Calculated properties

Calculations on Rb$_{2}$LiRhF$_{6}$ (#225) with B1WC yield a theoretical band gap of 4.0 eV. With DFT (PBEsol), we obtain for Ta$_{2}$CN (#156) (-2% biaxial strain in the (0001) plane) (remark: without LO-TO splitting) a top optical phonon of 711 cm-1. Calculations on YIr$_{4}$In (#216) with PET-OMat-S (machine-learned potential) (remark: without LO-TO splitting) yield a top optical phonon of 232 cm-1. With r2SCAN meta-GGA, we obtain for MgCdSe2 (R3m) (-3.6% uniaxial strain along [0001]) a volume of 27 Å³/atom. With r2SCAN meta-GGA, we obtain for In4AlP3N2 (Cm) a density of 5.031 g/cm³, a mean distance to the nearest neighbour of 2.205 Å, a lattice constant a of 19.84 Å, a lattice constant b of 3.857 Å, a lattice constant c of 5.420 Å and a β of the conventional cell of 104.9 °. Calculations on NaLiAu$_{2}$Pb$_{2}$Te$_{4}$ (#3) with r2SCAN meta-GGA yield a mean electronic relative permittivity of 10.45 and a long-wavelength refractive index (mean over directions) of 3.232. With r2SCAN meta-GGA, we obtain for PbCd$_{2}$Se$_{2}$S (#8) a mean electron mass of 0.73 m_e. With r2SCAN meta-GGA, we obtain for SrMg3Ag2 (P6/mmm) an energy of formation of -0.2 eV/atom. With DFT (PBEsol), we obtain for RbAuSe$_{2}$O$_{8}$ (#2) (remark: doubtful) a hole mass (harmonic mean over directions) of 2.838 m_e. With DFT (PBEsol), we obtain for AgPdSn (#38) (on the lattice of AgInSn) a theoretical band gap of 0.0 eV. Calculations on Sn3SSeTe (I4mm) with HSE06 hybrid DFT yield a lattice constant a of 4.306 Å, a lattice constant c of 18.54 Å, a density of 5.747 g/cm³, a mean distance to the nearest neighbour of 2.811 Å and a mean distance from Sn to its 6 nearest neighbours of 3.071 Å. When unstrained Ba2BiSbO6 (R-3) is measured, the volume is 15.66 Å³/atom (diffraction). Calculations on rhombohedral double perovskite Ba$_{2}$BiSbO$_{6}$ (+2% biaxial strain in the (0001) plane) with PET-OMAD-S (machine-learned potential) yield a volume of 16 Å³/atom. With r²SCAN+D4, we obtain for InAl$_{2}$GaAsBi$_{3}$ (#6) (on the lattice of InAl2GaAsSb3) a theoretical band gap of 0.0 eV. Calculations on WTa$_{5}$C$_{6}$ (#21) with DFT (PBEsol) yield a bulk modulus of 244 GPa. With DFT (PBEsol), we obtain for Ti$_{2}$Ag$_{2}$Cu$_{2}$InAl (#115) a lowest optical phonon at the zone centre (negative if imaginary) of 40.06 cm⁻¹, a resistivity from phonons at 300 K (in the basal plane) of 25.70 μΩ cm, a resistivity from phonons at 300 K (along c) of 24.59 μΩ cm, an electron-phonon coupling constant λ of 0.310 and an electrons' mean free path at 300 K of 5.536 nm. With r2SCAN meta-GGA, we obtain for TiVCo$_{2}$Bi$_{2}$ (#115) (on the lattice of TiVCo2Sb2) (remark: without LO-TO splitting) a top optical phonon of 283 cm-1.